Formula, Space group, Case, Functional, Remark, Result, observed
calcium ruthenium tantalum oxide Ca2RuTaO6, "P4/mmm, #123", same cell size and shape as Sr2RuTaO6, GGA-PBE, -, net magnetization 0.10 μB per atom, -
Ba3ZrTi2O9, P4/mmm, -, DFT-LDA, -, electron effective mass 0.60 m_e, -
FeNi3, Cmmm, -, GGA-PBE, -, density of states N(E) averaged over approximately EF ± 0.2 eV 1.020 states/eV per atom; spin polarisation in the vicinity of the Fermi level -68.46 %; largest on-site spin moment 2.674 Bohr magnetons, "FeNi3 (Pm-3m): ordered moment = 2.75 μB (for Fe, neutron diffraction)"
strontium zirconium titanium oxide Sr2ZrTiO6, "P4mm, #99", -, GGA-PBEsol, -, calculated Eg^dir 2.291 eV, -
NaReS4, I41/amd, -, SCAN, -, electron effective mass 0.65 m_e, -
bismuth telluride Bi2Te3, -, sheet, PBEsol+D3, -, formation energy per atom -0.12 eV atom⁻¹, -
zirconium tantalum silicide ZrTa3Si2, "Pmc21, #26", biaxially strained by +1.5% in the (001) plane, optB88-vdW, -, density of states N(E) averaged over approximately EF ± 0.4 eV 0.610 states/eV per atom, -
indium gold oxide InAuO, "Cmme, #67", at 9 gigapascals, GGA-PBEsol, -, density of states N(E) averaged over approximately EF ± 0.2 eV 0.122 states/eV per atom, -
hexagonal WO3, "P6/mmm, #191", "ε_[11-20] = +1%, uniaxial", GGA-PBE, -, electron effective mass 0.26 m_e, "unstrained WO3 (P21/c): electron mass = 0.9 m_e (298 K, approximate value)"
indium sodium oxide InNaO, "P4/mmm, #123", -, MACE-MPA-0 (machine-learned potential), -, bulk modulus B 61 GPa, -
Al3NPAs, "P3m1, #156", -, MACE-MPA-0 (machine-learned potential), -, atomic volume 17.7 Å³/atom, -
nickel bromide NiBr2, "P-3m1, #164", -, rev-vdW-DF2, -, calculated density 5.215 g/cm³; average nearest-neighbor distance ⟨dNN⟩ 2.534 Å; lattice constant a 3.650 Å; c lattice constant 6.029 Å; average of the 6 shortest interatomic distances from the Ni site 2.534 Å, NiBr2 (R-3m): density = 5.1 g/cm³
lead germanide Pb3Ge5, "Cm, #8", -, PET-MAD-S 1.6 (machine-learned potential), -, formation energy per atom 0.20 eV atom⁻¹, -
AlGaNP, "P3m1, #156", "ε_[0001] = +2%, uniaxial", GGA-PBEsol, without LO-TO splitting, highest optical phonon frequency at Γ 524 cm^-1, -
YFe3 intermetallic, "R-3m, #166", biaxially strained by -1.6% in the (0001) plane, GGA-PBE, -, out-of-plane strain ε⊥ for the (0001) orientation 1.065 %, -
HfO2, P-3m1, -, HSE, -, calculated band gap 6.10 eV, HfO2 (P21/c): band gap = 5.9 eV
In2NAs, R3m, "+1% biaxial strain in the (11-20) plane, other dimensions held", GGA-PBE, -, density of states N(E) averaged over approximately EF ± 0.2 eV 0.210 states/eV per atom; strain energy Es 2.074 meV per atom; mean biaxial stress (tension positive) 1.528 GPa, -
MnCo7 intermetallic, "P4/mmm, #123", -, GGA-PBE, doubtful: it includes the strain energy of another functional's geometry, formation energy per atom 0.07 eV atom⁻¹, -
Ge2SbInS5, "P3m1, #156", -, DFT-LDA, -, calculated Eg^dir 0.660 eV, -
tungsten vanadium sulfide WVS4, "P-6m2, #187", "(0001) biaxial strain, ε∥ = -3%, ε⊥ = 0", SCAN, -, net magnetization 0.16 μB per atom, -
AlBNAs, "P-6m2, #187", -, DFT-LDA, -, electron effective mass 0.14 m_e, -
MnSTe, "P-6m2, #187", -, vdW-DF-C09, doubtful: it includes the strain energy of another functional's geometry, formation energy per atom -0.33 eV atom⁻¹, -
tantalum niobium tungsten selenide TaNbW2Se8, "P-6m2, #187", "ε_[11-20] = -1.5%, uniaxial", r2SCAN+D3(BJ), -, atomic volume 21.1 Å³/atom, -
Sn4S6TeSe, "Pm, #6", -, DFT-LDA, -, density of states N(E) averaged over approximately EF ± 0.4 eV 0.130 states/eV per atom, -
lithium silver telluride LiAgTe, "F-43m, #216", -, GGA-PBEsol, -, atomic volume 22.9 Å³/atom, -
GeSSe, -, "sheet, same cell size and shape as SnSSe", r²SCAN, doubtful, electron affinity 5.86 eV, -
GeSiO4, "P2, #3", -, r²SCAN, without LO-TO splitting, highest optical phonon frequency at Γ 1123 cm^-1, -
cadmium zinc sulfide CdZnS2, "P3m1, #156", -, GW (G₀W₀@PBE), -, calculated band gap 2.42 eV, -
silver copper nitride Ag3Cu3N2, "P-4m2, #115", -, PET-OMat-S (machine-learned potential), -, bulk modulus B 88 GPa, -
neodymium iron oxide Nd2FeO4, "I4/mmm, #139", -, GGA-PBE, doubtful, density of states N(E) averaged over approximately EF ± 0.2 eV 0.747 states/eV per atom; spin polarisation in the vicinity of the Fermi level 46.06 %, -
PbGeSSe, Pmc21, -, revPBE, -, hole effective mass (harmonic mean over directions) 0.802 m_e, -
TaIr3 intermetallic, "Pm-3m, #221", same cell size and shape as HfIr3, DFT-LDA, without LO-TO splitting, highest optical phonon frequency at Γ 172 cm^-1, -